Computed values

InAgSe2 [R-3m, No. 166], uniaxially strained by -0.75% along [1-100] / PBEsol / average volume per atom: 21.6 Å³ per atom [observed: unstrained InAgSe2 (I-42d): volume = 27.27 Å³/atom (diffraction)]
SnCuPdPt [I-4m2, No. 119] / HSE06 / average volume per atom: 15.4 Å³ per atom
SnCu10Ge [C2/m, No. 12], P = 1.5 GPa / SG4 / average volume per atom: 12.4 Å³ per atom
Zn4MgS5 [I-4m2, No. 119] / PBEsol / average volume per atom: 19.8 Å³ per atom
marcasite-type RuN2 / SCAN+rVV10 / average volume per atom: 8.9 Å³ per atom
In5P3Sb2 [I-4m2, No. 119] / PET-OMAD-S (machine-learned potential) / average volume per atom: 28.8 Å³ per atom
trigonal Se [P3121], -1% biaxial strain in the (10-10) plane / PBEsol+D3(BJ) / average volume per atom: 22.1 Å³ per atom [observed: unstrained Se (P3221): volume = 27.10 Å³/atom (diffraction)]
PbTi8Ge3 [Imm2, No. 44] / HSE06 / average volume per atom: 16.3 Å³ per atom
Pb3Sn2S3Se2 [R3m] / PET-MAD-S 1.6 (machine-learned potential) / average volume per atom: 27.1 Å³ per atom
AuZrAsO5 [C2/c] / vdW-DF3-opt1 / average volume per atom: 14.8 Å³ per atom
NbB2 [Pmmn, No. 59] / r2SCAN+SOC / average volume per atom: 10.6 Å³ per atom
W2Mo2Te5Se3 [Pm] / optB88-vdW / average volume per atom: 25.2 Å³ per atom